Computed values

In experiments on Ti3AlC2 (P63/mmc), a = 3.06, c = 18.66 Å (powder, X-ray diffraction). When Ti3AlC2 [No. 194] is calculated with PBEsol, the lattice parameter a is 3.050 Å and the cell length c is 18.502 Å. Experimentally, AgBr (Fm-3m) has a zone-centre TO phonon of 79 cm⁻¹ (NaCl type). When rock-salt AgBr [No. 225] is calculated with PBEsol, the zone-center TO phonon frequency is 86.5 cm-1.